According to PET-OMat-S (machine-learned potential), rhombohedral W<sub>3</sub>CrMo<sub>2</sub>N<sub>6</sub> (tungsten chromium molybdenum nitride) (#146) has a volume of 10 Å³ per atom.
According to DFT (LDA), a neutral missing S atom (V<sub>S</sub>) in trigonal S<sub>2</sub>Se<sub>2</sub>TiZr (#164) (24-site supercell, all Δμ = 0 relative to the elemental phases) (remark: doubtful: it includes the strain energy of another functional's geometry) has a defect formation energy of 2.6 eV.
At the DFT-PBE level, a neutral missing Ge atom (V<sub>Ge</sub>) in cubic CGe<sub>3</sub>Si<sub>4</sub> (#215) (32-site supercell, all Δμ = 0 relative to the elemental phases) shows a defect formation energy of 1.8 eV.
At the DFT-PBE level, substitutional Hf on the Mo site (Hf<sub>Mo</sub>) in hexagonal C<sub>3</sub>Mo<sub>2</sub>SiTi<sub>2</sub> (#194) (25% Hf-doped) shows a density of states within about 0.4 eV of the Fermi level of 0.393 states/eV per atom.
At the RPBE level, a (111) film of Mg3Cd (about 13 Å thick, with Li for the outermost Cd) shows a theoretical band gap of 0.0 eV.
At the PBE+D3(BJ) level, rhombohedral CdS (cadmium sulfide) (#160) (-0.75% biaxial strain in the (111) plane) shows a theoretical widest gap near the Fermi level of 1.157 eV and a theoretical gap between filled and empty levels of 1.157 eV. In experiments on unstrained CdS (P63mc), the band gap is 2.5 eV.
At the GW (G₀W₀@PBEsol) level, cubic HfKLaO<sub>6</sub>Ti (#216) shows a theoretical band gap of 3.8 eV.
At the DFT-r2SCAN level, orthorhombic CHfN<sub>2</sub>Ti<sub>2</sub> (#44) shows a density of states within about 0.4 eV of the Fermi level of 0.340 states/eV per atom.
According to DFT-PBE, hexagonal WC (tungsten carbide) (#186) has a density of states within about 0.2 eV of the Fermi level of 0.251 states/eV per atom and a mean Fermi velocity of 3.509 10⁵ m/s.
At the DFT-PBE level, the (010) face of orthorhombic GeSi<sub>5</sub>W<sub>3</sub> (#42) (20.7 Å thick film) shows a surface energy of 2.3 J/m².
According to MACE-MPA-0+D3(BJ) (machine-learned potential), a neutral missing Ti atom (V<sub>Ti</sub>) (6-fold site) in bronze-phase O<sub>2</sub>Ti (oxygen-rich, 36 atoms/cell) has a defect formation energy of 4.4 eV.
According to PBE+U, orthorhombic GeHfO<sub>4</sub> (#65) has a mean electronic relative permittivity of 4.772 and a long-wavelength refractive index (mean over directions) of 2.185.